With DFT (PBEsol), we obtain for L10 TaIr (uniaxially strained by +1.5% along [100]) a mean atomic volume of 15.7 Å³ per atom. When unstrained TaIr (Pmma) is measured, the volume is 15.47 Å³/atom (diffraction).
With r2SCAN meta-GGA, we obtain for In2SbBi [P-4m2] an a-axis length of 4.706 angstrom, a length of lattice vector c of 6.661 angstrom, a mass density of 6.308 g cm⁻³ and a mean nearest-neighbour distance of 2.870 angstrom.
With HSE06 hybrid DFT, we obtain for anatase (TiO2) (shear strain of +1.5% between the [001] and [100] directions) a calculated minimum direct band gap of 3.971 eV. Experimentally, unstrained TiO2 (anatase, I41/amd) has a smallest direct gap of 3.5 eV.
Calculations on CoCu2Pd2 [P3m1] (at a pressure of 16 GPa) with r2SCAN+rVV10 yield a N(E) within ~0.2 eV of E_F of 0.656 states/eV per atom, a spin polarisation in the vicinity of the Fermi level of -67.16 % and a largest atomic spin magnetic moment of 2.076 μB.